Simulation summary

| Compound | Space group | Case | Functional | Result | lab value |
|---|---|---|---|---|---|
| RhCuAl4 | I422 | +2% uniaxial strain along [110], other dimensions held | rSCAN | DOS near E$_{F}$ (about ±0.2 eV) 0.379 states/eV per atom | - |
| NbCl4 | C2/m | at 2 GPa | DFT (LDA) | calculated band-gap energy 0.79 eV | - |
| hexagonal WO$_{3}$ | #191 | +3% [11$\bar{2}$0]/[1$\bar{1}$00] shear strain | DFT-PBE | calculated band-gap energy 0.59 eV | WO3 (hexagonal, P6/mmm): band gap 2.74 eV (nanostructure, UV-vis diffuse reflectance) |
| NbCrGe | P-62m | - | DFT-PBE | DOS near E$_{F}$ (about ±0.2 eV) 0.563 states/eV per atom | - |
| tetragonal ReW$_{7}$ | #115 | - | PET-MAD-S 1.6 (machine-learned potential) | B$_{0}$ 251 GPa | - |
| orthorhombic InS | - | +4.5% [100]/[001] shear strain | DFT-PBEsol | average nearest-neighbor distance ⟨d$_{NN}$⟩ 2.516 angstrom; smallest first-neighbour distance of sulfur 2.516 angstrom; distance from sulfur to the furthest atom in its first coordination sphere 2.580 angstrom | - |
| trigonal Al$_{2}$BN$_{3}$ | #156 | under 4 GPa | vdW-DF-cx | calculated band-gap energy 4.44 eV | - |
| orthorhombic W$_{3}$TaO$_{8}$ | #47 | -1.5% biaxial strain parallel to (100) | revTPSS | DOS near E$_{F}$ (about ±0.4 eV) 0.407 states/eV per atom | - |
| Al4Se3S | P3m1 | -1% biaxial strain in the (0001) plane | DFT (LDA) | E$_{strain}$ 1.870 meV/atom; average in-plane normal stress (+ tensile, − compressive) -1.270 GPa | - |
| trigonal Al$_{2}$O$_{3}$ | #152 | - | DFT-PBEsol | CBM effective mass 0.40 m_0 | - |
| ScMoMnCo | P4mm | - | DFT-PBEsol | DOS near E$_{F}$ (about ±0.2 eV) 0.906 states/eV per atom; Fermi velocity averaged over the Fermi surface 2.008 10⁵ m/s; electron spin polarization in an energy window around E$_{F}$ 64.49 %; maximum site-projected spin moment 0.972 μ_B | - |
| Zn2Sc2O5 | P63/mmc | - | SevenNet-0 (machine-learned potential) | C$_{44}$ 41.06 GPa; ν (Hill average) 0.347; polycrystalline longitudinal sound velocity 6.876 km s⁻¹; transverse sound velocity v$_{t}$ of the polycrystalline aggregate 3.324 km s⁻¹; Θ$_{D}$ (elastic) 477.4 K | - |